Computed values

Formula  Symmetry  System  Functional  Calculated bandgap [eV]  experimental value
NbSnO4  P2/c  -  HSEsol  0.00  -
ReSSe  P63mc  -  DFT (LDA)  0.00  ReSSe (alloy, P-1): optical gap 1.39 eV (exciton peak in optical absorption)
ZrSb2  Fddd  -2.25% biaxial strain in the (100) plane  WC  0.00  -
Y<sub>2</sub>TaNbO<sub>8</sub> (yttrium tantalum niobium oxide)  #5  +3% strain applied along the [010] axis  HSE06@PBE  5.67  -
VTaWC<sub>3</sub> (vanadium tantalum tungsten carbide)  #156  -  DFT-r2SCAN  0.00  -
GeSi<sub>6</sub>C  #6  (010) biaxial strain, ε<sub>∥</sub> = +3%, ε<sub>⊥</sub> = 0  DFT (LDA)  0.00  -
Zr<sub>3</sub>Si<sub>3</sub>N<sub>8</sub>  #174  same cell size and shape as Ge<sub>3</sub>Si<sub>3</sub>N<sub>8</sub>  DFT-PBE  1.19  -
tin diselenide (SnSe<sub>2</sub>)  -  2D sheet, same cell size and shape as SnS<sub>2</sub>  HSE03  1.05  -
intermetallic HfNb  #11  same cell size and shape as TaNb  DFT-PBEsol  0.00  unstrained HfNb (phase not stated): band gap 0 eV (a metal, no gap)
γ-TiCu  -  +1.5% (110) biaxial strain  LAK  0.00  -
CoNiRu  Imm2  on the lattice of CoNiCu  DFT-PBE  0.00  -
ordered Sn<sub>0.5</sub>Ge<sub>0.5</sub>O<sub>2</sub>  #119  -  GW (G0W0@PBE)  2.56  -